Calculated properties

LAK predicts that the Ti-Ru-Bi compound TiRuBi (P6̄2m, No. 189) (under 2 GPa) has a N(E) within ~0.2 eV of E_F of 0.759 states/eV per atom.

PBE+D2 gives the Ti-Mo compound TiMo₇ (P2/m, No. 10) a N(E) within ~0.2 eV of E_F of 0.552 states/eV per atom.

DFT-LDA predicts that 1T-titanium diselenide (+1.6% equibiaxial strain in (0001)) has a N(E) within ~0.2 eV of E_F of 0.316 states/eV per atom, a mean carrier speed at the Fermi energy of 3.619 10⁵ m/s, a strain energy per atom of 4.639 meV/atom and an average in-plane stress (tensile positive) of 2.278 GPa.

rSCAN predicts that Pd₆Ge₂Si (P6̄, No. 174) has a N(E) within ~0.2 eV of E_F of 0.204 states/eV per atom.

RPBE predicts that FeGe₃SeSTe₂ (Pm, No. 6) (remark: not the ground state) has a N(E) within ~0.2 eV of E_F of 0.303 states/eV per atom, a spin polarization around the Fermi energy of -89.96 % and a maximum local spin moment of 3.278 μB.

MS2 gives titanium platinum selenide (TiPtSe₄) (P3̄m1, No. 164) (+2% equibiaxial strain in (0001)) a N(E) within ~0.2 eV of E_F of 0.250 states/eV per atom.

WC gives the Pd-Ni compound PdNi (R3̄m, No. 166) (ε = -1.5% along [112̄0], all other strain components zero) a N(E) within ~0.2 eV of E_F of 1.656 states/eV per atom, a mean carrier speed at the Fermi energy of 2.793 10⁵ m/s, a spin polarization around the Fermi energy of -78.81 % and a maximum local spin moment of 0.804 μB.

DFT (PBEsol) gives AlB2-type titanium diboride (P6/mmm, No. 191) (under 4 GPa) a N(E) within ~0.2 eV of E_F of 0.123 states/eV per atom.

Measurements on Co0.75Mn0.25 (alloy, Fm-3m) find an ordered moment of 0.6 μB (for Co, average moment). DFT (PBE) gives the Mn-Co compound MnCo₃ (P4/mmm, No. 123) a N(E) within ~0.2 eV of E_F of 1.186 states/eV per atom, a mean carrier speed at the Fermi energy of 2.056 10⁵ m/s, a spin polarization around the Fermi energy of -27.55 % and a maximum local spin moment of 2.871 μB.

DFT (PBEsol) gives lanthanum ruthenium aluminum oxide (La₂RuAlO₆) (P4/mmm, No. 123) (under 5 GPa) a N(E) within ~0.2 eV of E_F of 0.316 states/eV per atom, a spin polarization around the Fermi energy of -16.94 % and a maximum local spin moment of 0.424 μB.

LAK gives Pb₂HgS₂Te (I4mm, No. 107) a N(E) within ~0.2 eV of E_F of 0.298 states/eV per atom.

DFT (PBEsol) predicts that the Na-Zn compound Na₂Zn (I4/mcm, No. 140) (remark: doubtful: it relaxed to a cell whose proportions differ from the given one's by over 8%) has a N(E) within ~0.2 eV of E_F of 0.367 states/eV per atom.

r2SCAN meta-GGA gives hafnium zirconium nitride (HfZrN₂) (Pmma, No. 51) (-1.2% equibiaxial strain in (010)) a N(E) within ~0.2 eV of E_F of 0.246 states/eV per atom, a strain energy per atom of 6.793 meV/atom and an average in-plane stress (tensile positive) of -7.512 GPa.

RPBE predicts that the Nb-Co-Cu-Sn compound Nb₂CoCuSn₂ (P3m1, No. 156) (uniaxial strain ∥ [11̄00]: +4.5%) has a N(E) within ~0.2 eV of E_F of 0.812 states/eV per atom.

vdW-DF-C09 predicts that RuIrNiSi6 (P3m1) has a N(E) within ~0.2 eV of E_F of 0.376 states/eV per atom.

RPBE predicts that magnesium gallium carbide (Mg₃GaC) (Pm3̄m, No. 221) has a N(E) within ~0.2 eV of E_F of 0.345 states/eV per atom, a polycrystalline shear modulus in the Voigt-Reuss-Hill approximation of 38.72 GPa, a VRH Young's modulus of 95.50 GPa, an elastic stiffness constant C11 of 114.0 GPa, an elastic stiffness constant C12 of 32.51 GPa and an elastic stiffness constant C44 of 37.42 GPa.